PET-MAD-S 1.6 (machine-learned potential) run on AgCl₆NaSn₂ (space group #146) finished: bulk modulus = 10 GPa
r2SCAN+rVV10 run on I₆Na₂Ru (space group #148) finished: bulk modulus = 15 GPa
PET-MAD-S 1.6 (machine-learned potential) run on AuGaMgSe₃ (space group #8) finished: bulk modulus = 49 GPa
BEEF-vdW run on AgGaHg₂Te₄ (space group #121) finished: bulk modulus = 32 GPa
GGA-PBEsol run on Cu₂MgRh (space group #139) finished: bulk modulus = 142 GPa
HSE run on CdNiPbRu (space group #216) finished: bulk modulus = 144 GPa
EAM (force field) run on Ag7Al (space group Fm-3m) finished: bulk modulus = 99 GPa
SevenNet-l3i5 (machine-learned potential) run on AlInRb₂S₄ (space group #10) finished: bulk modulus = 49 GPa
GGA-PBEsol run on BeMgSe₄Zn₂ (space group #160) finished: bulk modulus = 62 GPa
PET-OMAD-S (machine-learned potential) run on hafnium monosilicide (HfSi) (space group #225) finished: bulk modulus = 121 GPa
BEEF-vdW run on GaRhRuZr (space group #216) finished: bulk modulus = 183 GPa
SevenNet-l3i5 (machine-learned potential) run on K₂Pb₂Se₄Sr (space group #12) finished: bulk modulus = 17 GPa
PET-OMat-S (machine-learned potential) run on Th3P4-type titanium(IV) nitride (space group #220) finished: bulk modulus = 147 GPa [expt.: bulk modulus = 290 GPa (X-ray P-V equation of state in a diamond anvil cell)]
PET-OMat-S (machine-learned potential) run on CNV₂ (space group #38) finished: bulk modulus = 269 GPa
GGA-PBEsol run on PtTiW₂ (space group #40) finished: bulk modulus = 266 GPa
PET-MAD-S 1.6 (machine-learned potential) run on AlCa₃In₂ (space group #123) finished: bulk modulus = 36 GPa